{"compound": "trigonal TiSnTaSe6", "space_group": "P3m1, trigonal", "method": "rVV10", "remark": "without LO-TO splitting", "highest-frequency Γ mode without LO–TO splitting [cm⁻¹]": 268}
{"compound": "hexagonal TaCu5", "space_group": "P-62m, hexagonal", "method": "r²SCAN", "formation enthalpy [eV per atom]": 0.09}
{"compound": "orthorhombic Ga3In2N4Sb", "space_group": "Imm2, orthorhombic", "method": "r²SCAN", "formation enthalpy [eV per atom]": -0.20}
{"compound": "LaIrSb", "space_group": "I41md", "method": "MACE-MPA-0 (machine-learned potential)", "volume [Å³ per atom]": 25.7}
{"compound": "rhombohedral CdMn2SnO6", "space_group": "R3, rhombohedral", "method": "GGA-PBEsol", "remark": "without LO-TO splitting", "highest-frequency Γ mode without LO–TO splitting [cm⁻¹]": 566}
{"compound": "tetragonal Ir3Ga2Al", "space_group": "P4/mmm, tetragonal", "method": "HSE", "lowest optical phonon frequency at Γ (imaginary shown as negative) [cm⁻¹]": 74.15}
{"compound": "orthorhombic HfAl5", "space_group": "Cmmm, orthorhombic", "system": "+1% [001] uniaxial strain", "method": "r²SCAN", "unit cell dimension a [Å]": 4.010, "cell parameter along the b axis [Å]": 12.52, "lattice parameter c [Å]": 3.990, "mass density [g/cm³]": 5.194, "mean distance to the closest neighbouring atom [Å]": 2.825, "shortest Hf nearest-neighbour distance [Å]": 2.829}
{"compound": "trigonal SrAg2S2", "space_group": "P-3m1, trigonal", "method": "r²SCAN", "calculated lowest direct bandgap [eV]": 1.237}
{"compound": "Hf3TaP4", "space_group": "P3m1", "method": "r²SCAN+rVV10", "formation enthalpy [eV per atom]": -1.27}
{"compound": "tetragonal MoAgNi2", "space_group": "I4/mmm, tetragonal", "method": "TM", "formation enthalpy [eV per atom]": 0.28}
{"compound": "tetragonal HgZrPd", "space_group": "P4/nmm, tetragonal", "method": "r²SCAN", "formation enthalpy [eV per atom]": -0.41}
{"compound": "orthorhombic Cs2CaSe2", "space_group": "Ibam, orthorhombic", "method": "r²SCAN", "volume [Å³ per atom]": 42.3}
{"compound": "ilmenite-type ZnSiO3", "space_group": "R-3, rhombohedral", "system": "P = 2.5 GPa", "method": "BEEF-vdW", "volume [Å³ per atom]": 9.3, "lab value": "ZnSiO3 (C2/c) at ambient pressure: volume 11.05 Å³/atom (diffraction)"}
{"compound": "CdI2-type HfS2", "system": "+0.75% (0001) biaxial strain", "method": "PBE0", "calculated lowest direct bandgap [eV]": 3.534}
{"compound": "trigonal MgIr2Sn2", "space_group": "P-3m1, trigonal", "system": "-0.75% (11-20) biaxial strain", "method": "optB88-vdW", "N(E) within ~0.2 eV of EF [states/eV per atom]": 0.411}
{"compound": "cubic FeNbF6", "space_group": "Fm-3m, cubic", "system": "-0.5% (001) biaxial strain", "method": "PET-OMat-S (machine-learned potential)", "remark": "without LO-TO splitting", "highest-frequency Γ mode without LO–TO splitting [cm⁻¹]": 630}
{"compound": "Sb2AsSe", "space_group": "C2/m", "method": "GGA-PBEsol", "remark": "doubtful: the cells may differ in a second way, such as a distortion that only some of them made, so their differences needn't come from the stated change", "unit cell dimension a [Å]": 6.743, "cell parameter along the b axis [Å]": 4.191, "lattice parameter c [Å]": 7.459}
{"compound": "zinc-blende Si0.5Ge0.5", "system": "P = 3 GPa", "method": "GGA-PBEsol", "νH": 0.241, "aggregate compressional wave velocity VP [km/s]": 6.511, "S-wave velocity of the polycrystalline material [km/s]": 3.803, "Debye temperature ΘD from the average sound velocity [K]": 458.6}
{"compound": "B2 TiRu", "system": "-1.5% [111] uniaxial strain", "method": "r²SCAN", "N(E) within ~0.2 eV of EF [states/eV per atom]": 0.225, "⟨vF⟩ [10⁵ m/s]": 7.512, "strain-induced change in total energy [meV/atom]": 2.628, "σ_uniaxial (tensile > 0) [GPa]": -3.821}
{"compound": "InAl3AsPSb2", "space_group": "Cm", "method": "LDA", "volume [Å³ per atom]": 25.8}
{"compound": "tetragonal Ca2IrInN", "space_group": "P4/mmm, tetragonal", "method": "GGA-PBEsol", "volume [Å³ per atom]": 19.3}
{"compound": "Sc2GaN3", "space_group": "C2/m", "method": "BEEF-vdW", "formation enthalpy [eV per atom]": -1.21}
{"compound": "tetragonal LiAgAl2Te4", "space_group": "I-4, tetragonal", "method": "PET-OMAD-S (machine-learned potential)", "volume [Å³ per atom]": 29.6}
{"compound": "tetragonal CaGe2Ir2", "space_group": "I4/mmm, tetragonal", "method": "r²SCAN", "N(E) within ~0.2 eV of EF [states/eV per atom]": 0.614, "intraband plasma frequency ωp (isotropic average) [eV]": 5.634, "Drude plasma frequency for light polarized in the basal plane [eV]": 5.744, "c-axis unscreened plasma energy [eV]": 5.406, "direction-averaged ρλ [10⁻¹⁶ Ω m²]": 10.10, "basal-plane ρλ [10⁻¹⁶ Ω m²]": 9.794}